Calculations on CdI2-type silicon disulfide (uniaxially strained by -0.5% along [11-20]) with rev-vdW-DF2 yield an energy difference ΔE with respect to the unstrained lattice of 0.301 meV atom⁻¹ and a uniaxial stress (tension positive) of -0.969 GPa.
Calculations on zinc molybdate (space group I41/a) with PET-MAD-S 1.6 (machine-learned potential) yield a cell volume per atom of 11.2 Å³ per atom. Experiment gives ZnMoO4 (P-1) a volume of 14.27 Å³/atom (diffraction).
Calculations on Au2Al (space group Fm-3m) with rSCAN yield a cell volume per atom of 18.4 Å³ per atom.
With r2SCAN meta-GGA, we obtain for K2SrSnTe4 (space group I-42m) (ε = +1.5% along [100], all other strain components zero) (remark: without LO-TO splitting) a top zone-centre optical mode of 179 cm⁻¹.